Crystal	Symmetry	System	Method	Result	observed
hexagonal La3Ir9Pb2B4	#191	-	r²SCAN	density 14.78 g/cc; E_hull (compound itself excluded from the hull) 31 meV per atom; cohesive energy per atom 6.51 eV per atom; total DOS at the Fermi energy 0.40 per eV per atom	-
trigonal NiAs2O6	#162	-	r²SCAN+rVV10	cell volume per atom 10 Å³ per atom	-
α-Sr2VO4	I4/mmm	-	r²SCAN+U	cell volume per atom 13 Å³ per atom	volume = 13.22 Å³/atom (diffraction)
monoclinic MnAsO4	#15	transition: Curie	r²SCAN fit to orders, Monte Carlo	TC from Jij fitted to energies of spin configurations 23 K	-
monoclinic Li2PtO4H4(OH)2	#5	-	r²SCAN+rVV10	E_f -1.2 eV per atom	-
tetragonal BaMn2P2	#139	-	r²SCAN+rVV10	E_f -1.1 eV per atom	-
Sr2CuTeO6	I4/m	-	GGA-PBEsol	bandwidth W of the frontier d band 0.64 eV; t_max (frontier d bands) 0.053 eV; electronic dimensionality from the connectivity of the dominant hopping integrals 2; spread of the on-site energies of the frontier d orbitals 0.00 eV	-
Sb2OS2	Pmmn	-	HSE	computed Eg 1.1 eV	-
TbNi2BeSi	I4mm	-	GGA-PBE	density 7.28 g/cc; E_hull (compound itself excluded from the hull) 82 meV per atom; total DOS at the Fermi energy 0.81 per eV per atom	-
monoclinic SbBO3	#7	-	HSE	computed Eg 4.3 eV	-
CrPS3	P63	-	GGA-PBE	computed Eg 0.7 eV	-
monoclinic GaV2O5	#9	-	r²SCAN+U	density 5.14 g/cc; E_hull (compound itself excluded from the hull) 20 meV per atom	-